First-principles data

trigonal Zn$_{5}$S$_{4}$Te in P3m1 was studied in Stillinger-Weber (force field), where its volume equals 21.8 Å³ per atom. Hf2TaS2Se4 in P3m1 was studied in HSE06+D3(BJ), where its density of states within about 0.2 eV of the Fermi level equals 0.152 states/eV per atom. tetragonal InSn in P4/mmm was studied in SevenNet-0 (machine-learned potential) (remark: without LO-TO splitting), where its top optical phonon equals 48 cm⁻¹. Within HSE06, Ti2ZnPb in P4/mmm (on the lattice of Ti2ZnGa) is found to have a density of states within about 0.2 eV of the Fermi level of 0.426 states/eV per atom and a mean Fermi velocity of 5.696 10⁵ m/s. tetragonal BaEu$_{4}$Sc in P4/mmm was studied in r2SCAN, where its calculated band gap equals 0.00 eV. Within r2SCAN, tetragonal AgBiOTe in P4/nmm (remark: without LO-TO splitting) is found to have a top optical phonon of 374 cm⁻¹. orthorhombic W$_{2}$SiGe in Cmmm was studied in PBEsol, where its volume equals 14.8 Å³ per atom. tetragonal Ga$_{2}$AlP$_{3}$ in I$\bar{4}$m2 (at 4.5 GPa) was studied in HSE06, where its calculated band gap equals 2.20 eV. Within HSE06, Pt2CuZn in I4/mmm (remark: doubtful: it includes the strain energy of another functional's geometry) is found to have an energy of formation of -0.49 eV per atom. Within r2SCAN, Ga2AlB2P5 in R3m is found to have a lowest optical phonon at the zone centre (negative if imaginary) of 68.88 cm⁻¹. Within PBEsol, OsRuSb4 in P2/m is found to have a bulk modulus of 138 GPa. tetragonal Mo$_{2}$GeSi$_{3}$ in P4/nmm was studied in r2SCAN, where its density equals 7.011 g/cm³, its mean distance to the nearest neighbour equals 2.601 Å, its lattice constant a equals 4.571 Å, its lattice constant c equals 7.908 Å and its mean distance from the Mo site to its 10 nearest neighbours equals 2.634 Å. Within HSE03, monoclinic Ti$_{4}$Co$_{7}$Ni in P2/m (at 5 GPa) is found to have a density of states within about 0.4 eV of the Fermi level of 0.953 states/eV per atom. Mg2Bi2S4BrCl in Cm was studied in WC, where its calculated band gap equals 2.17 eV. HgZn7Te8 in P3m1 was studied in TASK, where its mean electron mass equals 0.15 electron masses. orthorhombic SnCuS$_{2}$ in Pmna was studied in LDA, where its density of states within about 0.2 eV of the Fermi level equals 0.482 states/eV per atom. Within PET-OMat-S (machine-learned potential), orthorhombic Pt$_{2}$Ni$_{2}$Cu$_{3}$Ru in Fmmm is found to have a transverse speed of sound in a polycrystal of 2.346 km/s and an elastic Debye temperature of 334.5 K. SnGe2 in P-3m1 (+1% biaxial strain in the (0001) plane) was studied in BEEF-vdW, where its density of states within about 0.2 eV of the Fermi level equals 0.082 states/eV per atom, its energy relative to the unstrained cell equals 1.626 meV/atom and its mean in-plane stress, positive in tension equals 1.006 GPa. tetragonal LiLa$_{2}$AuO$_{2}$Te$_{2}$ in P$\bar{4}$m2 was studied in MACE-MPA-0 (machine-learned potential) (remark: without LO-TO splitting), where its top optical phonon equals 401 cm⁻¹. tetragonal TaPd in P4/mmm was studied in PBEsol, where its volume equals 15.8 Å³ per atom. Heusler VNi$_{2}$Sn was studied in PBEsol, where its energy of formation equals -0.15 eV per atom. palmierite-type Sr$_{3}$V$_{2}$O$_{8}$ was studied in HSE06, where its calculated band gap equals 5.29 eV. Measurements on Sr3V2O8 (R-3m) find an optical gap of 3.75 eV (powder, diffuse reflectance edge). Within HSE06, tetragonal Co$_{2}$PtNi in I4/mmm (-2% biaxial strain in the (100) plane) is found to have a net moment of 1.35 μB per atom. Within r²SCAN0+SOC, rhombohedral Cd$_{4}$HgS$_{4}$Se in R3m is found to have a volume of 25.8 Å³ per atom. monoclinic Mg$_{2}$Al$_{3}$InO$_{8}$ in Cm (on the lattice of Mg2Al3GaO8) was studied in r2SCAN, where its mean distance to the nearest neighbour equals 1.892 Å and its mean distance from the In site to its 6 nearest neighbours equals 2.114 Å. Within HSE06, Ti4GeC2S in P-6m2 (remark: doubtful: it includes the strain energy of another functional's geometry) is found to have an energy of formation of -1.18 eV per atom. Within WC, tetragonal Rb$_{4}$SSe in P4/mmm (-1% biaxial strain in the (001) plane) is found to have a volume of 39.4 Å³ per atom. Within PBEsol, monoclinic SnGe$_{5}$S$_{2}$Te$_{4}$ in Cm (remark: without LO-TO splitting) is found to have a top optical phonon of 203 cm⁻¹. monoclinic Pb$_{2}$ZnSn$_{3}$Se$_{6}$ in C2/m was studied in r2SCAN, where its energy of formation equals -0.50 eV per atom. Within PBEsol, monoclinic CdZn$_{3}$W$_{4}$O$_{16}$ in P2 (+2% biaxial strain in the (100) plane) is found to have an energy relative to the unstrained cell of 4.855 meV/atom and a mean in-plane stress, positive in tension of 3.120 GPa. Within LDA, tetragonal MgHg$_{4}$STe$_{4}$ in I$\bar{4}$m2 is found to have a lowest optical phonon at the zone centre (negative if imaginary) of 10.75 cm⁻¹. Within SevenNet-0+D3(BJ) (machine-learned potential), monoclinic OsRuFe$_{2}$P$_{8}$ in C2/m is found to have a lowest optical phonon at the zone centre (negative if imaginary) of -152.0 cm⁻¹.